First-principles data

hcp Rh (#194), under 3 GPa pressure by PET-OMat-S (machine-learned potential) → lowest ω_opt(Γ) (< 0 if imaginary) 133.0 cm⁻¹
L12 FePt3 (Pm-3m) by DFT-PBE (remark: not the ground state) → DOS within ~0.2 eV of E_F 1.091 states/eV per atom, average Fermi velocity 3.248 10⁵ m/s, near-E_F spin polarization -35.14 %, maximum atom-resolved spin moment 3.167 μ_B [lab value: ordered moment 3.3 μB (Cu3Au type, for Fe, 0 K, saturation moment)]
Al₃As₂Sb (#156), ε = +1.5% along [1-100], all other strain components zero by PBE0@PBE → computed energy gap 1.6 eV
Ga4Al2P3As3 (P3m1), on the lattice of In4Al2P3As3 by SevenNet-l3i5 (machine-learned potential) → K_0 31 GPa
Ni₃TeO₆ (#146) by DFT-PBEsol → computed energy gap 0.3 eV [lab value: optical gap 2.6 eV (roughly, the onset of strong interband transitions, at 4.2 and 300 K, from optical transmittance, on a single crystal)]
MgI2 (R-3m), +3% biaxial strain in the (0001) plane by PET-OMat-S+D3(BJ) (machine-learned potential) → cell volume per atom 35 Å³/atom [lab value: unstrained MgI2 (P-3m1): volume 34.18 Å³/atom (150 K, diffraction)]
Mn3Pt (P-4m2), -1.5% biaxial strain in the (001) plane by DFT-r2SCAN → DOS within ~0.4 eV of E_F 0.624 states/eV per atom, maximum atom-resolved spin moment 3.447 μ_B [lab value: unstrained Mn3Pt (Cu3Au type, Pm-3m): ordered moment 3 μB (for Mn, 77 K, atomically ordered)]
Pb₂ZrNbO₆ (#25) by vdW-DF-cx (remark: doubtful: it includes the strain energy of another functional's geometry) → ΔE_f -2.5 eV/atom